Simulation summary

Crystal; Symmetry; System; Theory; Remark; Result; expt.
NbVC; P3m1; -; r2SCAN; -; volume 12.5 Å³/atom; -
GaAl2; No. 15; -; PBEsol; -; smallest interatomic separation 2.820 Å; -
Cd3PbSe4; No. 221; -; SCAN; doubtful: it includes the strain energy of another functional's geometry; enthalpy of mixing ΔH_mix from the Fm-3m end members PbSe and CdSe 40.77 meV/atom; -
In4Te2SeS; No. 8; -; rev-vdW-DF2; -; volume 32.2 Å³/atom; -
VOCl; No. 59; Co-on-vanadium substitution, x_Co = 25%; rev-vdW-DF2; -; "DOS near E_F (about ±0.4 eV) 0.645 states/eV per atom; spin polarization ratio near the Fermi energy 55.48 %; cell spin magnetic moment 7.618 Bohr magnetons; largest atomic spin magnetic moment 2.348 Bohr magnetons"; -
ordered Ge0.3Si0.7; No. 5; neutral Ge vacancy (site 2 of 2), 40-site supercell, μ_Ge at the Ge-rich limit; LDA; doubtful: it includes the strain energy of another functional's geometry; formation energy 4.03 eV; -
Hf5MnAs4; No. 12; -; SevenNet-l3i5 (machine-learned potential); -; ΔE_f -0.84 eV atom⁻¹; -
LiInO2(100) surface; No. 141; film thickness 8.7 Å; r2SCAN; -; specific surface energy 0.90 J m-2; -
K2PdH4; I4/mmm; neutral H vacancy (2-fold site), 35-atom cell, from the pure elements; PBEsol; -; formation energy 0.40 eV; -
PbTe; No. 194; -; HSE06; -; computed band gap 0.42 eV; PbTe (cubic, Fm-3m): band gap 0.29 eV (300 K)
Ge2SiC; P3m1; (11-20) surface, 7.2 Å film; SCAN; doubtful: it includes the strain energy of another functional's geometry; specific surface energy 0.80 J m-2; -
CsCl-type CsI; -; -; MS2; -; volume 49.4 Å³/atom; volume 47.62 Å³/atom (diffraction)